[r2SCAN] hexagonal silica (SiO₂) (P6₁): mean atomic volume = 15.0 Å^3/atom [measured: SiO2 (P3121): volume = 12.58 Å³/atom (diffraction)]
[r2SCAN] monoclinic Cs₂Hf₆O₁₃ (C2/m): shear modulus = 52 GPa, E-modulus = 136 GPa
[r2SCAN] orthorhombic arsenic monoselenide (AsSe) (Cmcm): width of the hyperbolic energy window = 1.01 eV, C* = 8, CIE 1976 lightness (L*) = 89, colour coordinate a* = 4, colour coordinate b* = 6, minimum plasma frequency over polarization directions = 5.31 eV
[Eliashberg theory (on r2SCAN's linear response, with PBEsol's spin-orbit correction)] trigonal AlSi₃Te₆ (P312), spin-orbit: if heavy: ξ_clean (r²SCAN, incl. spin-orbit coupling correction, if any) = 119 nm, λ⟨ω²⟩ (r2SCAN, with any SOC correction) = 143 meV²
[r2SCAN+rVV10] SrCaAlGeO6 (F-43m): density = 5.07 g/cm3, ΔE vs. competing phases = 93 meV per atom, atomisation energy per atom = 5.65 eV/atom, density of states at the Fermi energy = 0.40 per eV per atom
[rev-vdW-DF2] Ba4O3 (R-3m): net magnetic moment μ = 0.00 μ_B/atom
[r2SCAN] orthorhombic AcHO (Pnma): K_0 = 80 GPa
[r2SCAN] (101)-oriented tetragonal ZnGa₂SnN₄ surface (P4̄2m) (remark: may be polar): specific surface energy = 1.95 J/m2
[PBEsol] TiNbV3Mo (R3m): K_0 = 194 GPa
[HSE06, on the structure from r2SCAN] rhombohedral Tl₂BiInS₄ (R3̄m): ion-clamped dielectric constant from the HSE06 hybrid functional = 10.06
[r2SCAN] Hg3MoO6 (R-3): heat of formation = -0.93 eV/atom
[r2SCAN] K2P2TeO8 (P4bm): heat of formation = -2.10 eV/atom
[r2SCAN] trigonal LiInSeS (P3m1): K_0 = 49 GPa
[HSE06] monoclinic MgAl₂Ti₃O₁₀ (Cm): calculated band-gap energy = 4.31 eV
[HSE06] trigonal Cu₂GaRhO₄ (P3̄m1), temperature: 300: HSE06 lattice thermal conductivity κ_lat in the c direction at 300 K from the phonon Boltzmann equation = 47.37 W/mK
[r2SCAN+rVV10] tetragonal Pb₃MgS₄ (I4/mmm): mean atomic volume = 24.4 Å^3/atom
[r2SCAN, for the best-conducting or the mean polarisation] monoclinic Mn₃SbTe₂ (Cm), wavelength: 633, thickness: 10 (remark: above a zero of ε1 at 0.95 eV that is too damped to count): lowest plasmon energy for the electric field along the most conductive direction or averaged over directions = 14.00 eV
[AMSET without the carriers' screening of phonons (r2SCAN's bands fitted to HSE06's, with spin-orbit coupling)] Bi2SeS2 (Pnma): μ_p at 900 K from AMSET = 1 cm2/V·s, p-type PF_max (AMSET, 900 K) = 4.3 μW/(cm K²), p-type Seebeck coefficient S (10¹⁹ cm⁻³, 900 K, AMSET) = 537 μV/K, ZT_max (p-type, T = 900 K, κ_ph assumed) = 0.32, hole drift mobility along the second-best axis at T = 900 K from AMSET = 1 cm2/V·s, inverse hole lifetime due to polar phonons in the impurity-free crystal at 900 K = 561.0 per ps
[full matrix elements in PBEsol, on HSE06's bands] monoclinic Ag₂HgSiTeS₃ (Cm): electron mobility calculated with full electron–phonon matrix elements = 310 cm2/V·s
[r2SCAN+U] LiNiO2 (C2/m): largest atom-resolved magnetic moment = 0.97 Bohr magnetons, saturation magnetization = 0.00 T, E(lowest non-FM order) − E(FM) = -6 meV per magnetic atom
[r2SCAN+rVV10, for the best-conducting or the mean polarisation] rhombohedral In₃Se (R3̄m): lowest plasmon energy for the electric field along the most conductive direction or averaged over directions = 12.66 eV
[Boltzmann equation in r2SCAN+U, with O's mass set to 4] orthorhombic vanadium monoxide (VO) (Pmmn), temperature: 300, mass of: O, mass: 4.0 (remark: without scattering by spins): κ_l,avg (300 K, BTE, r2SCAN+U, mass of one element modified) = 121.88 W/mK, κ_L along the highest-κ_L direction with one element's mass modified (BTE, r²SCAN+U, 300 K) = 152.13 W/mK, lowest directional κ_L at 300 K (r2SCAN+U, phonon BTE, one element's mass altered) = 92.09 W/mK, ratio of κ_ph in the most conductive direction to that in the least conductive at 300 K with one element assigned a different mass (BTE, r2SCAN with Hubbard U) = 1.65, mean lattice thermal conductivity κ_l at 300 K with all elements monoisotopic and one assigned a different mass (Boltzmann transport, r2SCAN with a Hubbard U) = 122.05 W/mK, lattice thermal conductivity along the a axis at 300 K from the Boltzmann transport equation using r²SCAN+U, with the mass of one element altered = 152.13 W/mK
[r2SCAN] orthorhombic Ti₅O (Immm): calculated band-gap energy = 0.00 eV
[an optimally tuned hybrid (PBE-based, with a spin-orbit correction)] monoclinic LuYO₂(O₂) (Cm): calculated difference between the minimum direct gap and the fundamental gap with the optimally tuned hybrid functional = 0.16 eV